Calculated properties

| formula | symmetry | theory | remark | elastic Debye temperature [K] | lab value |
|---|---|---|---|---|---|
| cubic ordered In0.75Ga0.25Se | Pm-3m | optB88-vdW | doubtful | 214.9 | - |
| Cu2GeTe3 | Cmc21 | MACE-MPA-0 (machine-learned potential) | - | 183.5 | - |
| Ta3NbPt8 | Immm | PET-OMat-S (machine-learned potential) | - | 259.0 | - |
| monoclinic La3GaO (lanthanum gallium oxide) | C2/m | PBEsol | - | 189.5 | - |
| La4Co2PdAuC2 | I4/mmm | PET-OMat-S (machine-learned potential) | - | 247.7 | - |
| monoclinic Au-Cu-Zn compound Au4Cu5Zn | C2/m | PBEsol | - | 236.7 | - |
| rhombohedral Cs4BeAs2 (cesium beryllium arsenide) | R-3m | LDA | - | 126.3 | - |
| triclinic RbNbI2Cl4 | P-1 | PET-OMAD-S (machine-learned potential) | - | 100.0 | - |
| orthorhombic TaRuSi (tantalum ruthenium silicide) | Pnma | PBEsol | - | 423.5 | TaRuSi (orthorhombic TiFeSi type, Ima2): Debye temperature = 296 K (ceramic, calorimetric, low-temperature specific heat) |
| rhombohedral CsRbScAgF6 | R3 | SevenNet-l3i5 (machine-learned potential) | - | 219.1 | - |
| orthorhombic HfMo2O8 | - | SevenNet-0+D3(BJ) (machine-learned potential) | - | 293.5 | - |
| tetragonal Ir-Rh-Pt compound Ir2RhPt12 | I4/m | PET-OMat-S (machine-learned potential) | - | 243.1 | - |